With r2SCAN, we obtain for rock salt BaSe ((001) plane strained biaxially by +2.4%) (remark: without LO-TO splitting) a highest zone-center phonon frequency of 116 cm⁻¹. Measurements on unstrained BaSe (Fm-3m) find a highest zone-centre phonon of 100 cm⁻¹ (infrared reflection TO mode).
With PET-OMAD-S (machine-learned potential), we obtain for HgZnCd₄Se₂Te₄ (space group P3m1) (remark: without LO-TO splitting) a highest zone-center phonon frequency of 189 cm⁻¹.
Calculations on a nanosheet of GaS with revPBE+D3(BJ) (remark: without LO-TO splitting) yield a highest zone-center phonon frequency of 371 cm⁻¹.
Calculations on KBiS2 (space group R-3m) with PBE (remark: without LO-TO splitting) yield a highest zone-center phonon frequency of 244 cm⁻¹.
With PET-OMat-S+D3(BJ) (machine-learned potential), we obtain for CdZn₂O₃ (space group Cmc2₁) (remark: without LO-TO splitting) a highest zone-center phonon frequency of 518 cm⁻¹.
With r2SCAN, we obtain for ordered InP₀.₂₅Sb₀.₇₅ (space group P4̄m2) (remark: without LO-TO splitting) a highest zone-center phonon frequency of 275 cm⁻¹.
With PBE+D3(BJ), we obtain for NaHF₂ (space group R3̄m) (-1.2% strain applied along the [0001] axis) (remark: doubtful; without LO-TO splitting) a highest zone-center phonon frequency of 1672 cm⁻¹. As measured, unstrained NaHF2 (R-3m) has a highest zone-centre phonon of 1500 cm⁻¹ (A2u, HF2 asymmetric stretch, broad band, vibrational and neutron spectroscopy).
With PBEsol, we obtain for B2 PdAl (space group Pm3̄m) (ε = +1.6% along [110], all other strain components zero) (remark: without LO-TO splitting) a highest zone-center phonon frequency of 240 cm⁻¹.
With MACE-MPA-0 (machine-learned potential), we obtain for NiCo₃Cu₄ (space group P4/mmm) (remark: without LO-TO splitting) a highest zone-center phonon frequency of 249 cm⁻¹.
With WC, we obtain for AuPt₃ (space group Pm3̄m) (using the Ni₃Au cell parameters) (remark: without LO-TO splitting) a highest zone-center phonon frequency of 324 cm⁻¹.
With GFN1-xTB (tight binding), we obtain for Al₆P₂As₃Sb (space group Cm) (remark: without LO-TO splitting) a highest zone-center phonon frequency of 413 cm⁻¹.
With MACE-MPA-0 (machine-learned potential), we obtain for Sn₂TiHfO₈ (space group I4̄2m) (remark: without LO-TO splitting) a highest zone-center phonon frequency of 728 cm⁻¹.
Calculations on HfKCsF₆ (space group P3m1) with PET-MAD-S 1.6 (machine-learned potential) (remark: without LO-TO splitting) yield a highest zone-center phonon frequency of 570 cm⁻¹.
With MACE-MPA-0 (machine-learned potential), we obtain for HfLi₄CO₆ (space group C2) (remark: without LO-TO splitting) a highest zone-center phonon frequency of 1461 cm⁻¹.
Calculations on GaSb-I ((001) plane strained biaxially by +1%) with SevenNet-0 (machine-learned potential) (remark: without LO-TO splitting) yield a highest zone-center phonon frequency of 180 cm⁻¹. Experimentally, unstrained GaSb (zinc blende, F-43m) has a highest zone-centre phonon of 225.6 cm⁻¹ (Raman scattering).
With SevenNet-0 (machine-learned potential), we obtain for SnInAg₆ (space group P4/mmm) (remark: without LO-TO splitting) a highest zone-center phonon frequency of 123 cm⁻¹.
With PBEsol, we obtain for Y2ScAlO6 (space group P-6m2) (at 9 GPa) (remark: without LO-TO splitting) a highest zone-center phonon frequency of 875 cm⁻¹.
With PBE, we obtain for SnSi3Ge4 (space group P-43m) (-2% biaxial strain in the (001) plane) (remark: without LO-TO splitting) a highest zone-center phonon frequency of 386 cm⁻¹.
With SevenNet-0 (machine-learned potential), we obtain for LaK₃Br₆ (space group Fm3̄m) (remark: without LO-TO splitting) a highest zone-center phonon frequency of 166 cm⁻¹.
Calculations on alpha-GeSe (space group Pnma) with rVV10 (remark: without LO-TO splitting) yield a highest zone-center phonon frequency of 209 cm⁻¹. Experimentally, GeSe (gamma, hexagonal layered, P63mc) has a highest zone-centre phonon of 269 cm⁻¹ (Raman spectroscopy).
Calculations on Pt₃CoGeSi₃ (space group Pm) with SevenNet-0 (machine-learned potential) (remark: without LO-TO splitting) yield a highest zone-center phonon frequency of 355 cm⁻¹.
With CHGNet 0.3.0 (machine-learned potential), we obtain for a sheet of GeS (remark: without LO-TO splitting) a highest zone-center phonon frequency of 231 cm⁻¹.
With EAM (force field), we obtain for Ni₄Pt₄CoFe₃ (space group Pmm2) (remark: without LO-TO splitting) a highest zone-center phonon frequency of 287 cm⁻¹.
With MACE-MPA-0+D3(BJ) (machine-learned potential), we obtain for a sheet of GaTe (remark: without LO-TO splitting) a highest zone-center phonon frequency of 248 cm⁻¹.